Simulation summary

Calculations on Li4OBr2 (space group I4/mmm) (+0.75% uniaxial strain along [110]) with DFT (PBEsol) yield an energy relative to the unstrained cell of 0.172 meV/atom and a uniaxial stress, positive in tension of 0.499 GPa.

With DFT (LDA), we obtain for cubic ScHfRuCu (space group F-43m) a density of states within about 0.2 eV of the Fermi level of 0.614 states/eV per atom and a mean Fermi velocity of 4.354 10⁵ m/s.

Calculations on orthorhombic Mn2FeSi (space group Pmmm) with DFT (PBEsol) (remark: doubtful) yield a magnetic moment of 0.51 μB per atom.

Calculations on orthorhombic CuC2N3 (space group Cmcm) with optB88-vdW yield a bulk modulus of 21 GPa.

With DFT (r2SCAN), we obtain for rhombohedral YGaO3 (space group R3c) a volume of 11.3 Å³ per atom.

With DFT (r2SCAN), we obtain for Rh4Fe (space group I4/m) (remark: not the ground state) a formation energy of -0.06 eV per atom.

Calculations on cubic Li2O (space group Fm-3m) (-0.5% [001] uniaxial strain) with DFT (r2SCAN) yield a volume of 7.9 Å³ per atom. Experiment gives unstrained Li2O (Fm-3m) a volume of 8.22 Å³/atom (diffraction).

With BEEF-vdW, we obtain for V4CN3 (space group P2/m) a density of states within about 0.2 eV of the Fermi level of 0.570 states/eV per atom.